DFT results

* In3GaSe4 (P3m1, No. 156), +1% uniaxial strain along [0001], other dimensions held: PBE+D3(BJ) (remark: without LO-TO splitting) highest Γ-point phonon frequency 256 cm-1
* LuPbAsI2 (P-6m2, No. 187): HSE06 calculated band gap E_g 1.33 eV
* alpha-Si3N4 (P31c), -0.5% uniaxial strain along [11-20]: PBEsol lattice parameter a 7.773 Å, length of lattice vector c 5.641 Å, density 3.168 g/cm³, average distance from each atom to its closest neighbor 1.731 Å, minimum first-shell distance around N 1.725 Å, maximum first-shell N–neighbour separation r_max 1.753 Å [measured: unstrained Si3N4 (P31c): a = 7.752, c = 5.619 Å; unstrained Si3N4 (α, P31c): density 3.2 g/cm³ (ceramic, hot pressed)]
* InAlN2 (P3m1), +0.75% uniaxial strain along [1-100]: PBEsol (remark: doubtful) average electronic part of the relative permittivity 6.416, direction-averaged n(0) 2.533
* SnGeSi2O8 (C2, No. 5), +0.8% uniaxial strain along [100]: r²SCAN+rVV10 volume 14.2 A^3/atom
* CdHgTe2 (P4/mmm, No. 123), +0.75% uniaxial strain along [001]: PET-OMat-S (machine-learned potential) E(ε) − E(0) 0.323 meV per atom, stress along the uniaxial loading direction (positive for tension) 0.474 GPa
* Ga3Te2Se, isolated sheet, +4.5% biaxial strain in its plane: PBE calculated band gap E_g 0.98 eV
* hcp Pb (P63/mmc): PET-OMat-S (machine-learned potential) lowest zone-center optical phonon frequency (negative if imaginary) 31.01 cm-1
* Pb3ZrHf2O9 (Pmm2, No. 25): WC enthalpy of formation -2.67 eV per atom
* SnSi4Ge5 (Imm2, No. 44): RPBE direction-averaged hole mass m_h (harmonic mean) 0.110 mₑ
* SnSiO4 (R-3m): MACE-MPA-0 (machine-learned potential) (remark: without LO-TO splitting) highest Γ-point phonon frequency 1086 cm-1
* AuIn (R-3m): SevenNet-0 (machine-learned potential) (remark: doubtful: it relaxed to a cell whose proportions differ from the given one's by over 8%) volume 21.9 A^3/atom
* SiSn (P63mc, No. 186), at 8 GPa: GFN1-xTB (tight binding) volume 24.8 A^3/atom
* HfNb3O8 (Cmmm, No. 65): PBEsol volume 11.9 A^3/atom
* WMoCSi (Pmm2, No. 25): PBE bulk modulus 249 GPa
* CdAl2O4 (Pnma, No. 62): HSE06 calculated band gap E_g 4.00 eV
* Ge2CO6 (C222, No. 21): PBEsol conduction-band effective mass 0.49 mₑ
* Ga2AlN3 (C2/c, No. 15), on the lattice of Sc2AlN3: LDA (remark: doubtful) direction-averaged hole mass m_h (harmonic mean) 0.679 mₑ
* Ca2Sc2CAs2 (P-6m2, No. 187), +1.2% uniaxial strain along [0001]: PET-MAD-S 1.6 (machine-learned potential) (remark: without LO-TO splitting) highest Γ-point phonon frequency 379 cm-1
* N-phase NaNbO3: r2SCAN volume 11.9 A^3/atom [measured: volume 11.93 Å³/atom (84 K, diffraction)]
* Ti3SiSe8 (C2/m, No. 12): SevenNet-0 (machine-learned potential) lowest zone-center optical phonon frequency (negative if imaginary) -104.9 cm-1
* SrZn2As2 (P-3m1): WC calculated band gap E_g 0.30 eV
* antifluorite Li2S: PET-OMAD-S (machine-learned potential) volume 15.0 A^3/atom [measured: volume 15.62 Å³/atom (diffraction)]
* GeSi2O6 (C222, No. 21): PBEsol calculated band gap E_g 4.70 eV
* fluorite HfO2: HSE06 calculated direct gap E_g,dir 5.420 eV [measured: HfO2 (phase not stated): smallest direct gap 5.9 eV]
* AlAs, +1% biaxial strain in the (001) plane: GFN1-xTB (tight binding) volume 21.9 A^3/atom [measured: unstrained AlAs (F-43m): volume 22.67 Å³/atom (diffraction)]
* Sc2O3 (R3m): CHGNet 0.3.0 (machine-learned potential) volume 12.5 A^3/atom [measured: Sc2O3 (Ia-3): volume 11.92 Å³/atom (diffraction)]
* Mg2SiO4 (P-3m1, No. 164), started as P-3m1: PBEsol enthalpy of formation -2.87 eV per atom [measured: Mg2SiO4 (forsterite, Pnma): formation enthalpy -2170 kJ/mol (298 K, HF solution calorimetry)]
* wurtzite MgTe (P63mc), -0.5% biaxial strain in the (0001) plane: HSE06 calculated direct gap E_g,dir 3.146 eV [measured: unstrained MgTe (β, wurtzite, P63mc): band gap 3.49 eV (direct)]
* MnAs2PO9 (C2/c, No. 15): PBE+U magnetic moment per atom 0.00 μB/atom
* ZrHfN2 (P4/mmm, No. 123): r2SCAN volume 11.8 A^3/atom
* LuAl3C3 (P63/mmc, No. 194): PBEsol density 5.760 g/cm³, average distance from each atom to its closest neighbor 2.081 Å, lattice parameter a 3.382 Å, length of lattice vector c 16.99 Å, mean bond length between the Lu site and its 6 nearest neighbours 2.475 Å